First-principles data

PBEsol gives INNa2 (space group P-6m2) a density of states within about 0.2 eV of the Fermi level of 0.300 states/eV per atom.

PBEsol+U predicts that CuInSe2 (space group P63/mmc) has a calculated smallest direct gap of 0.458 eV. When CuInSe2 (I-42d) is measured, the band gap is 1.01 eV.

PBEsol predicts that TlCu4Se3 (space group P4/mmm) (-1% uniaxial strain along [001]) has a mean transverse strain of 0.390 %.

LDA gives Ge2NiPt (space group P21/m) a density of states within about 0.2 eV of the Fermi level of 0.370 states/eV per atom.

PBEsol gives Fe2NiZn (space group P4/mmm) a density of 8.590 g/cm³, a mean distance to the nearest neighbour of 2.483 Å, a lattice constant a of 2.509 Å, a lattice constant c of 7.237 Å and a mean distance from the Fe site to its 14 nearest neighbours of 2.665 Å.

PBEsol predicts that CrP (space group P63/mmc) (in the CrAs lattice) has a mean distance to the nearest neighbour of 2.485 Å and a mean distance from the P site to its 6 nearest neighbours of 2.485 Å.

PBE predicts that KLaO6Ti2 (space group P4/mmm) (under biaxial strain of -1.6% in the (001) plane) has an energy relative to the unstrained cell of 6.521 meV/atom and a mean in-plane stress, positive in tension of -5.217 GPa.

r²SCAN gives AlO3Sc (space group Cm) (ε_[100] = -1.6%, uniaxial) a longest distance from Al to its first shell of neighbours of 2.032 Å and a mean transverse strain of 0.450 %.

PBEsol predicts that MnSi2Zr (space group Pmn21) has an energy of formation of -0.64 eV/atom.

PBEsol gives ordered Al0.5In0.5N (space group R-3m) (remark: doubtful) a hole mass (harmonic mean over directions) of 0.699 m_e.

PBEsol predicts that AgH3NbO (space group P-1) has a density of states within about 0.4 eV of the Fermi level of 0.280 states/eV per atom.

PBEsol gives double perovskite NiO6Sr2Te (space group C2/m) a density of 6.216 g/cm³, a mean distance to the nearest neighbour of 2.055 Å, a lattice constant a of 9.625 Å, a lattice constant b of 5.545 Å, a lattice constant c of 5.637 Å and a β of the conventional cell of 125.7 °. When it is measured, the density is 6.15 g/cm³ (monoclinic distorted perovskite, X-ray density, X-ray diffraction) and a = 9.663 Å (292 K, powder XRD, on the paper's own axes).

PET-OMat-S (machine-learned potential) predicts that HfN5Nb2Zr2 (space group Immm) (under biaxial strain of +1% in the (001) plane) has a volume of 11.7 Å³/atom.

PBEsol predicts that HfSi2Ta (space group P4/mmm) has a bulk modulus of 148 GPa.

PET-MAD-S 1.6 (machine-learned potential) gives spinel CdGa2O4 (space group Fd-3m) (ε_[110] = -1%, uniaxial) a volume of 11.4 Å³/atom.

PBEsol gives Al5As7In2 (space group I-4m2) (under biaxial strain of -3% in the (110) plane) a strain normal to the (110) plane of 3.009 %.

SCAN predicts that layered perovskite O4Sr2Ti (at 10 GPa) has a calculated band gap of 2.55 eV. Experiment gives O4Sr2Ti (Ruddlesden-Popper n=1 layered perovskite, tetragonal, I4/mmm) at ambient pressure a band gap of 3.33 eV (powder, UV-Vis diffuse reflectance).

PBE predicts that CoRuSi4 (space group R-3m) (at 10 GPa) has a density of states within about 0.2 eV of the Fermi level of 0.299 states/eV per atom.

SevenNet-0 (machine-learned potential) predicts that N8VZr7 (space group P-3m1) has a shear modulus (Hill average) of 90.51 GPa, a Young's modulus (Hill average) of 240.4 GPa, a Poisson's ratio (Hill average) of 0.328, a longitudinal speed of sound in a polycrystal of 7.225 km/s, a transverse speed of sound in a polycrystal of 3.655 km/s and an elastic Debye temperature of 528.8 K.

LDA predicts that La2CoCuSb4 (space group P-4m2) (remark: doubtful: it includes the strain energy of another functional's geometry) has an energy of formation of -0.68 eV/atom.

PW91 predicts that CoCu (space group Pm-3m) (remark: doubtful: it includes the strain energy of another functional's geometry) has an energy relative to the Cm structure of 138.8 meV/atom.

MACE-MPA-0 (machine-learned potential) predicts that AlGaIn2Se6 (space group P-6m2) has a lowest optical phonon at the zone centre (negative if imaginary) of -82.03 cm⁻¹.

LDA predicts that CuPt-ordered Ga0.5Al0.5As (ε_[0001] = -1.5%, uniaxial) has a lowest optical phonon at the zone centre (negative if imaginary) of 61.64 cm⁻¹.

PET-OMAD-S (machine-learned potential) predicts that wurtzite SZn (ε_[1-100] = +3%, uniaxial) has an energy relative to the unstrained cell of 4.993 meV/atom and a uniaxial stress, positive in tension of 2.794 GPa.